Simulation summary

Crystal	Symmetry	Functional	Formation energy [eV atom⁻¹]	measured
Sc3AgN	Pm-3m, #221	DFT (LDA)	-1.1	-
CsCl-type cobalt monoaluminide	-	DFT-PBEsol	-0.6	formation enthalpy -108 kJ/mol (give or take 0.03, by calorimetry, though another measurement gave -0.694 eV)
YSc2AlN4	Cmmm, #65	PET-OMAD-S+D3(BJ) (machine-learned potential)	-1.9	-
zinc-blende cadmium(II) telluride	F-43m, #216	DFT-PBE	-0.5	formation enthalpy -0.5275 eV/atom (ZnS type, 298 K)
Nb2TaC3	P-3m1, #164	PET-OMAD-S (machine-learned potential)	-0.7	-
damiaoite (PtIn2)	-	DFT-r2SCAN	-0.6	-
AlB2-type ZrB2	P6/mmm	PET-MAD-S 1.6 (machine-learned potential)	-1.1	formation enthalpy -322.6 kJ/mol (single crystal, 298.15 K, recommended value)
carborundum (SiC)	P-6m2, #187	DFT (LDA)	1.0	SiC (phase not stated): formation enthalpy -65.3 kJ/mol (298 K, marked uncertain)